Task: estimate the r²SCAN+rVV10 result for LiNiF3 (P1).
Answer: mean atomic volume 10 A^3/atom

Q: What does DFT-PBE give for AgCuO2 (C2/m)?
A: The mean atomic volume is 13 A^3/atom.
Measurements on AgCuO2 (R-3m) find a volume of 12.39 Å³/atom (diffraction).

Task: estimate the optB86b-vdW result for cesium silver bromide (CsAgBr2) (Cmcm, #63).
Answer: mean atomic volume 33 A^3/atom
In experiments on CsAgBr2 (Cmcm), the volume is 33.86 Å³/atom (diffraction).

Task: estimate the r²SCAN+rVV10 result for sodium erbium telluride (NaErTe2) (R-3m, #166).
Answer: mean atomic volume 31 A^3/atom

Task: estimate the DFT-r2SCAN result for paramelaconite (Cu4O3).
Answer: mean atomic volume 12 A^3/atom
Experiment gives it a volume of 12.09 Å³/atom (diffraction).

Q: What does DFT-r2SCAN give for CuHS (P2_13, #198)?
A: The mean atomic volume is 16 A^3/atom.

Q: What does DFT-PBE give for NaCuCl2 (R-3m)?
A: The mean atomic volume is 28 A^3/atom.

Q: What does r²SCAN+rVV10 give for thallium tantalum bromide (TlTaBr6) (F-43m, #216)?
A: The mean atomic volume is 34 A^3/atom.

Task: estimate the DFT-PBE result for corundum-type indium(III) oxide.
Answer: mean atomic volume 13 A^3/atom
In experiments on In2O3 (R-3c), the volume is 12.61 Å³/atom (diffraction).

Task: estimate the DFT-HSE06 result for Ba3FeO4 (P63/m).
Answer: mean atomic volume 20 A^3/atom

Q: What does DFT-r2SCAN give for uranium niobium nitride (UNb4N5) (P6_3/mmc, #194)?
A: The mean atomic volume is 11 A^3/atom.

Task: estimate the DFT-r2SCAN result for lithium cobalt hydride (Li3CoH6) (R-3, #148) (spin polarization neglected).
Answer: mean atomic volume 8 A^3/atom

Task: estimate the DFT-HSE06 result for lithium zinc hafnium oxide (Li2ZnHfO4) (I-4, #82).
Answer: mean atomic volume 12 A^3/atom

Task: estimate the r²SCAN+rVV10 result for MnSb2F12 (P-1, #2).
Answer: mean atomic volume 13 A^3/atom
In experiments on it, the volume is 14.37 Å³/atom (diffraction).

Q: What does DFT-r2SCAN give for ZrNbAl (P4/nmm)?
A: The mean atomic volume is 19 A^3/atom.

Task: estimate the DFT-r2SCAN result for GdScAl2 (P4/mmm).
Answer: mean atomic volume 22 A^3/atom

Task: estimate the DFT-PBE result for cobalt molybdenum nitride (CoMo3N4) (P-3m1, #164) (spin polarization neglected).
Answer: mean atomic volume 10 A^3/atom

Q: What does DFT-r2SCAN give for Gd4O5F2 (R-3m, #166)?
A: The mean atomic volume is 14 A^3/atom.

Q: What does DFT-r2SCAN give for potassium tungsten technetium oxide (K2WTcO6) (P4/mmm, #123)?
A: The mean atomic volume is 12 A^3/atom.

Q: What does DFT-r2SCAN give for BaMg2In2N4 (C2/m)?
A: The mean atomic volume is 15 A^3/atom.

Task: estimate the r²SCAN+rVV10 result for sodium thallium vanadium oxide (NaTl2VO4) (P2_1/m, #11).
Answer: mean atomic volume 17 A^3/atom

Task: estimate the r²SCAN+rVV10 result for Rb4SnSbI3 (P3m1, #156).
Answer: mean atomic volume 44 A^3/atom

Q: What does DFT-r2SCAN give for calcium gadolinium iodide (CaGdI5) (P1, #1)?
A: The mean atomic volume is 58 A^3/atom.

Q: What does DFT-r2SCAN give for LiBH4 (lithium borohydride) (F-43m, #216)?
A: The mean atomic volume is 8 A^3/atom.